{"compound": "ZnCuSrBa", "space_group": "R3m, no. 160", "system": "on the lattice of BaSrPtZn", "method": "r2SCAN meta-GGA", "ρ(300 K) [μΩ cm]": 38}
{"compound": "PtPN", "space_group": "P213", "method": "DFT (PBEsol)", "volume per atom [Å3/atom]": 12}
{"compound": "Ca3SrS4", "space_group": "P4/mmm, no. 123", "method": "DD-r²SCANH", "calculated E_g (direct) [eV]": 4.184}
{"compound": "YN (yttrium nitride)", "space_group": "P63/mmc, no. 194", "method": "HSE06 hybrid DFT", "calculated E_g (direct) [eV]": 2.009, "experiment": "YN (Fm-3m): smallest direct gap 1.45 eV (powder, optical absorption edge)"}
{"compound": "SnCs2BrCl3I2", "space_group": "Fmm2, no. 42", "method": "vdW-DF-C09", "ΔE_f [eV atom⁻¹]": -1.7}
{"compound": "TaC", "space_group": "Cmcm", "system": "on the lattice of TaB", "method": "DFT (PBEsol)", "N(E) within ~0.2 eV of E_F [states/eV per atom]": 0.499, "average electron speed at the Fermi level [10⁵ m/s]": 6.436}
{"compound": "InPdAgSc", "space_group": "I-4m2, no. 119", "system": "on the lattice of ScIrPdIn", "method": "LDA (VWN)", "N(E) within ~0.2 eV of E_F [states/eV per atom]": 0.518, "average electron speed at the Fermi level [10⁵ m/s]": 4.759}
{"compound": "Zr2CuGe", "space_group": "P4/mmm", "method": "DFT-LDA", "N(E) within ~0.2 eV of E_F [states/eV per atom]": 0.713, "average electron speed at the Fermi level [10⁵ m/s]": 3.399}
{"compound": "CuLuBaSe3", "space_group": "Cmcm, no. 63", "method": "PBEsol0", "lowest optical phonon frequency at Γ (imaginary shown as negative) [cm⁻¹]": 47.92}
{"compound": "CoCaLiH6", "space_group": "F-43m, no. 216", "method": "DFT-LDA", "low-frequency dielectric constant": 11}
{"compound": "Cu3PS4", "space_group": "P-43m", "method": "HSE06 hybrid DFT", "calculated energy gap [eV]": 0.9}
{"compound": "CuBaTe2", "space_group": "I-4m2, no. 119", "method": "SevenNet-l3i5 (machine-learned potential)", "volume per atom [Å3/atom]": 31}
{"compound": "W2B3", "space_group": "Imm2, no. 44", "method": "MS0", "volume per atom [Å3/atom]": 10}
{"compound": "Ga3AsSb2", "space_group": "Imm2, no. 44", "method": "PET-MAD-S 1.6 (machine-learned potential)", "mean κ_lat (T = 300 K) [W/m-K]": 22.11, "direction-averaged lattice contribution to the thermal conductivity at 300 K with every element isotopically pure [W/m-K]": 22.52}
{"compound": "AlGa2ScN4", "space_group": "Cmmm, no. 65", "system": "+3% biaxial strain in the (010) plane", "method": "DFT (PBEsol)", "remark": "without LO-TO splitting", "highest-frequency Γ mode without LO–TO splitting [cm⁻¹]": 677}
{"compound": "Mn2SrH6", "space_group": "P6/mmm, no. 191", "method": "r2SCAN meta-GGA", "volume per atom [Å3/atom]": 10}
{"compound": "ZnHgCdBeS4", "space_group": "Pm, no. 6", "method": "PET-MAD-S 1.6 (machine-learned potential)", "remark": "without LO-TO splitting", "highest-frequency Γ mode without LO–TO splitting [cm⁻¹]": 522}
{"compound": "CoTiSi", "space_group": "P-62m, no. 189", "method": "PET-OMat-S (machine-learned potential)", "ΔE_f [eV atom⁻¹]": -0.8}
{"compound": "GaAuLaMg", "space_group": "F-43m, no. 216", "method": "DFT (PBEsol)", "lowest optical phonon frequency at Γ (imaginary shown as negative) [cm⁻¹]": 77.10}
{"compound": "PbGe2Si5", "space_group": "Cm", "method": "DFT (PBEsol)", "bulk modulus B [GPa]": 73}
{"compound": "CuNb8", "space_group": "I4/mmm, no. 139", "method": "DFT (PBEsol)", "N(E) within ~0.2 eV of E_F [states/eV per atom]": 1.015, "G_Hill [GPa]": 36.00, "polycrystalline Young's modulus (Hill) [GPa]": 101.3, "elastic stiffness constant C11 [GPa]": 220.4, "elastic stiffness constant C12 [GPa]": 187.8, "elastic stiffness constant C13 [GPa]": 141.5}
{"compound": "cubic VCsF3", "method": "HISS", "Debye temperature from elastic constants [K]": 377.4}
{"compound": "BaSrZnSeO6", "space_group": "F-43m", "method": "r2SCAN meta-GGA", "volume per atom [Å3/atom]": 12}
{"compound": "BaSWO6", "space_group": "P3, no. 143", "method": "DFT (PBEsol)", "effective mass of electrons [mₑ]": 1.45}